Calculated properties

With DFT (LDA), we obtain for Pb4ICl7 in Pm a S-wave velocity of the polycrystalline material of 1.433 km s⁻¹ and a Debye temperature from elastic constants of 162.7 K.
Calculations on cubic NbBaO3 with DFT-r2SCAN yield a S-wave velocity of the polycrystalline material of 3.811 km s⁻¹ and a Debye temperature from elastic constants of 527.1 K.
With DFT-PBEsol, we obtain for WZ GaAs a S-wave velocity of the polycrystalline material of 2.841 km s⁻¹ and a Debye temperature from elastic constants of 331.7 K. Experiment gives GaAs (F-43m) a transverse speed of sound of 3.35 km/s (300 K) and a Debye temperature of 344 K (0 K).
Calculations on CuAu-I ordered InGaAs2 in P-4m2 with MACE-MPA-0 (machine-learned potential) yield a S-wave velocity of the polycrystalline material of 2.179 km s⁻¹ and a Debye temperature from elastic constants of 242.4 K.
Calculations on trigonal AlGaInN3 in P3m1 with DFT-PBEsol yield a S-wave velocity of the polycrystalline material of 3.780 km s⁻¹ and a Debye temperature from elastic constants of 542.9 K.
Calculations on tetragonal MoIrK2O6 in P4/mmm with DFT-PBE yield a S-wave velocity of the polycrystalline material of 3.981 km s⁻¹ and a Debye temperature from elastic constants of 571.0 K.
With DFT-PBEsol, we obtain for orthorhombic GaInCdTe4 in P222 a S-wave velocity of the polycrystalline material of 1.599 km s⁻¹ and a Debye temperature from elastic constants of 165.4 K.
Calculations on triclinic Zn2HgCdS4 in P1 (P1 order with 58% unlike pairs) with PET-OMat-S (machine-learned potential) yield a S-wave velocity of the polycrystalline material of 2.149 km s⁻¹ and a Debye temperature from elastic constants of 251.4 K.
Calculations on CuPt-ordered Ga0.5Al0.5As with r2SCAN+D4 yield a S-wave velocity of the polycrystalline material of 3.204 km s⁻¹ and a Debye temperature from elastic constants of 374.6 K.
With PET-OMat-S (machine-learned potential), we obtain for wurtzite Si0.5Ge0.5 a S-wave velocity of the polycrystalline material of 3.702 km s⁻¹ and a Debye temperature from elastic constants of 434.8 K.
Calculations on triclinic Hg4S2SeTe in P1 (P1 order with 58% unlike pairs) with PET-OMat-S (machine-learned potential) yield a S-wave velocity of the polycrystalline material of 1.360 km s⁻¹ and a Debye temperature from elastic constants of 146.2 K.
With DFT-PBEsol, we obtain for In4SeS3 in Pm a S-wave velocity of the polycrystalline material of 1.899 km s⁻¹ and a Debye temperature from elastic constants of 218.2 K.
With PET-OMat-S (machine-learned potential), we obtain for Ge-IV a S-wave velocity of the polycrystalline material of 2.463 km s⁻¹ and a Debye temperature from elastic constants of 291.1 K. In the lab, Ge (Fd-3m) shows a transverse speed of sound of 3.1 km/s (293 K). In the lab, Ge (phase not stated) shows a Debye temperature of 366 K (1 to 4 K, calorimetric).
With DFT-PBEsol, we obtain for hexagonal MoN in P6_3/mmc a S-wave velocity of the polycrystalline material of 5.001 km s⁻¹ and a Debye temperature from elastic constants of 771.9 K.
Calculations on wurtzite LiBr in P63mc with DFT-PBEsol yield a S-wave velocity of the polycrystalline material of 1.427 km s⁻¹ and a Debye temperature from elastic constants of 164.8 K. As measured, LiBr (Fm-3m) has a Debye temperature of 244 K (300 K, from elastic constants, elastic origin inferred). As measured, LiBr (rock salt, Fm-3m) has a transverse speed of sound of 2.083 km/s (295 K, Hill average of single-crystal elastic constants, ultrasonic pulse).
Calculations on monoclinic Y2O3 in P2_1/m with DFT-PBE yield a S-wave velocity of the polycrystalline material of 2.695 km s⁻¹ and a Debye temperature from elastic constants of 375.9 K. Experiment gives Y2O3 (Ia-3) a transverse speed of sound of 3.67 km/s (polycrystal, 99.99% dense, ultrasonic pulse-echo). Experiment gives Y2O3 (bixbyite, Ia-3) a Debye temperature of 460 K.
Calculations on monoclinic Mg4SSeTe2 in Cm with PET-OMAD-S (machine-learned potential) yield a S-wave velocity of the polycrystalline material of 1.929 km s⁻¹ and a Debye temperature from elastic constants of 211.7 K.
Calculations on monoclinic HfSi5N8 in Pm with GFN1-xTB (tight binding) yield a S-wave velocity of the polycrystalline material of 3.584 km s⁻¹ and a Debye temperature from elastic constants of 523.5 K.
With DFT-r2SCAN, we obtain for NiRu in P4/mmm (on the lattice of NiFe) a S-wave velocity of the polycrystalline material of 3.693 km s⁻¹ and a Debye temperature from elastic constants of 551.7 K.
Calculations on R8 Si in R-3 with DFT-PBE yield a S-wave velocity of the polycrystalline material of 4.943 km s⁻¹ and a Debye temperature from elastic constants of 617.0 K. In experiments on Si (cubic, Fd-3m), the transverse speed of sound is 5.3 km/s. In experiments on Si (diamond, Fd-3m), the Debye temperature is 645 K (300 K).
Calculations on Nb2CuAl in Pmmm with DFT-PBEsol yield a S-wave velocity of the polycrystalline material of 2.778 km s⁻¹ and a Debye temperature from elastic constants of 373.1 K.
Calculations on CdSc2S4 in P1 with MACE-MPA-0 (machine-learned potential) yield a S-wave velocity of the polycrystalline material of 1.953 km s⁻¹ and a Debye temperature from elastic constants of 216.0 K.
Calculations on tetragonal AlIn5P6 in P-4m2 with DFT-PBEsol yield a S-wave velocity of the polycrystalline material of 2.769 km s⁻¹ and a Debye temperature from elastic constants of 316.7 K.
Calculations on orthorhombic WTa in Cmmm (on the lattice of HfW) with DFT-PBE yield a S-wave velocity of the polycrystalline material of 1.788 km s⁻¹ and a Debye temperature from elastic constants of 227.2 K.
Calculations on cubic Al in Fm-3m with DFT-r2SCAN yield a S-wave velocity of the polycrystalline material of 4.082 km s⁻¹ and a Debye temperature from elastic constants of 540.1 K. In the lab, Al (Fm-3m) shows a transverse speed of sound of 3.111 km/s (298 K, quasi-isotropic) and a Debye temperature of 428 K (compiled low-temperature limit).
With DFT-PBE, we obtain for Mg5ZnSe6 in Cmmm a S-wave velocity of the polycrystalline material of 3.035 km s⁻¹ and a Debye temperature from elastic constants of 365.0 K.
Calculations on rhombohedral MoNb in R-3m with MACE-MPA-0 (machine-learned potential) yield a S-wave velocity of the polycrystalline material of 2.790 km s⁻¹ and a Debye temperature from elastic constants of 365.6 K. In the lab, Nb0.5Mo0.5 (alloy, bcc, Im-3m) shows a Debye temperature of 380 K (calorimetric).
Calculations on trigonal AlGaInP3 in P3m1 with DFT-PBEsol yield a S-wave velocity of the polycrystalline material of 3.305 km s⁻¹ and a Debye temperature from elastic constants of 391.3 K.
With DFT-r2SCAN, we obtain for orthorhombic AlGaPSb in Pmm2 a S-wave velocity of the polycrystalline material of 3.143 km s⁻¹ and a Debye temperature from elastic constants of 357.3 K.
Calculations on cubic InN in F-43m with DFT (LDA) yield a S-wave velocity of the polycrystalline material of 2.812 km s⁻¹ and a Debye temperature from elastic constants of 378.3 K. In the lab, InN (wurtzite, P63mc) shows a Debye temperature of 660 K (calorimetric, calorimetry).
With PET-OMAD-S (machine-learned potential), we obtain for monoclinic MoTiN in P2_1/c a S-wave velocity of the polycrystalline material of 3.511 km s⁻¹ and a Debye temperature from elastic constants of 512.8 K.
Calculations on MgCdZnO3 in Imm2 with DFT-PBE yield a S-wave velocity of the polycrystalline material of 2.538 km s⁻¹ and a Debye temperature from elastic constants of 355.7 K.